Computed values

According to r²SCAN, rhombohedral As₆Ga₃In₄P in R3m (uniaxial strain ∥ [0001]: -1%) has a computed E_g (direct) of 0.285 eV. According to PBE, Sr2AlTaO6 in P4/mmm (at 6 GPa) has a computed E_g (direct) of 1.627 eV. According to PBE0@PBE, GaB3N2As2 in Pmm2 (at 4 GPa) has a computed E_g (direct) of 2.450 eV. According to r²SCAN0, Zn7Se2Te5 in R3m (-2.4% biaxial strain in the (0001) plane) has a computed E_g (direct) of 2.360 eV. At the PBE+D3(BJ) level, trigonal HgO in P3₂21 (+1.5% (0001) biaxial strain) shows a computed E_g (direct) of 1.351 eV. According to r²SCAN, orthorhombic MoO₉W₂ in Cmmm has a computed E_g (direct) of 1.331 eV. At the MS2 level, SnGeO4 in Pmn21 shows a computed E_g (direct) of 0.998 eV. At the HSE06@PBE level, Ta2O5 in Pbam (-1.2% biaxial strain in the (010) plane) shows a computed E_g (direct) of 4.935 eV. When unstrained Ta2O5 (Amm2) is measured, the band gap is 4.0 eV (powder, diffuse reflectance). At the HSE03 level, orthorhombic O₄SiTi in Cmmm shows a computed E_g (direct) of 2.431 eV. At the r²SCAN level, monoclinic BaBiO₃ in C2/m (+1.2% (010) biaxial strain) shows a computed E_g (direct) of 1.157 eV. According to HSE06, RbFeTe2 in C2/c (on the lattice of KFeTe2) has a computed E_g (direct) of 1.448 eV and a maximum site-projected spin moment of 3.528 μB. According to HSE06@PBE, rhombohedral AgLiNbO₆Ta in R3 (same cell size and shape as NaLiTaNbO₆) has a computed E_g (direct) of 4.235 eV.